Computed values

* SrBiS2F (P4/nmm): r²SCAN+rVV10 atomic volume 22.6 Å3/atom [lab value: volume = 22.98 Å³/atom (300 K, diffraction)]
* BaCa2MgSi2O8 (P-3): r²SCAN r2SCAN Boltzmann-transport lattice thermal conductivity κl along the best-conducting direction at 300 K 3.81 W/m-K
* LaSn2 (Cmmm): r²SCAN bulk elastic modulus 51 GPa
* GeBrF (Pnma): r²SCAN+rVV10 theoretical bandgap 3.34 eV